DFT results

* TiMoPt4 in F-43m: DFT (PBE) electronic density of states near the Fermi level (within about 0.2 eV) 0.982 states/eV per atom, spin polarization P close to the Fermi level -14.86 %, maximum site-projected spin moment 0.821 Bohr magnetons
* ordered In0.5Ga0.5N in Cm, -1.2% biaxial strain parallel to (010): HSE06@PBE computed E_gap 1.7 eV [lab value: In0.5Ga0.5N (alloy, wurtzite, P63mc): band gap 1.75 eV (film, 295 K, optical absorption)]
* cadmium selenide (CdSe) in P3_221: PBE+D3(BJ) stiffness matrix element C33 69.30 GPa, stiffness matrix element C44 15.84 GPa
* P4S5 in P21/m: hybrid DFT (HSE06) computed E_gap 3.3 eV
* ordered In0.25Al0.75As in P2/m: DFT (PBEsol) atomic volume 19 Å³ per atom
* Cs4BiTaCl12 in R-3m, +1% biaxial strain parallel to (0001): PBE0@PBE computed minimum direct band gap 3.130 eV
* indium germanate (In2Ge2O7) in Fd-3m, +2.4% biaxial strain parallel to (001): CHGNet 0.3.0 (machine-learned potential) energy relative to the unstrained structure 11.84 meV atom⁻¹, average in-plane stress (σ_xx + σ_yy)/2 (tensile > 0) 7.037 GPa
* SnZnO2 in P4/nmm: PBEsol+D3(BJ) electron band mass 0.37 m0
* ScTi3N4 in Pm-3m: PET-OMat-S (machine-learned potential) atomic volume 10 Å³ per atom
* FeCo2Pt2 in I4/mmm: TPSS net spin moment 1.4 Bohr magnetons per atom
* Al3PAs2 in P3m1: PBE+D3(BJ) stiffness matrix element C13 38.80 GPa, stiffness matrix element C33 153.7 GPa, stiffness matrix element C44 38.53 GPa, ν_VRH 0.261, empirically predicted hardness H_V 6.615 GPa, longitudinal sound velocity v_l (polycrystalline) 6.405 km s⁻¹
* ordered Hf0.5Ti0.5NbN2 in P2/m: DFT (PBEsol) minimum first-shell distance around Hf 2.179 angstrom, maximum first-shell bond length around hafnium 2.180 angstrom
* calcite-type scandium borate: DFT (PBEsol) computed minimum direct band gap 4.231 eV
* Cr2GeO4F2 in Pnma: DFT (r2SCAN) (remark: not the ground state) ΔE_f -2.5 eV/atom
* SC16 copper(I) bromide, P = 6 GPa: AM05 computed E_gap 0.3 eV [lab value: CuBr (F-43m) at ambient pressure: band gap 3.0 eV]
* SnPbGe2 in Pmm2, -2.4% biaxial strain in the (100) plane: DFT (PBE) electronic density of states near the Fermi level (within about 0.2 eV) 0.166 states/eV per atom